1. SnSiO$_4$ [Ima2, orthorhombic]: LDA lowest optical-branch frequency at the BZ center (negative for an imaginary mode) -140.6 cm⁻¹
2. Li2PdO2 [Immm]: PBE0@PBE computed E$_g$^dir 4.456 eV
3. zinc-blende gallium nitride [F-43m, cubic]: PET-OMAD-S (machine-learned potential) isotropic shear modulus μ (Hill approximation) 100.0 GPa, VRH-averaged elastic modulus E 253.0 GPa, elastic stiffness c11 260.4 GPa, elastic stiffness c12 138.8 GPa, elastic stiffness c44 139.6 GPa; vs measured: C11 285 GPa (4.7 K, picosecond acoustics); GaN (F-43m): Young's modulus 293 GPa (film, Berkovich nanoindentation), C12 149 GPa (film, 515 nm, 295 K, surface Brillouin scattering), C44 157.7 GPa (film, 515 nm, 295 K, surface Brillouin scattering); GaN (P63mc): shear modulus 123 GPa (isotropic average of measured elastic constants)
4. W$_3$MoO$_{12}$ [P4/mmm, tetragonal], uniaxially strained by -3% along [001]: PBEsol average Poisson strain 0.221 %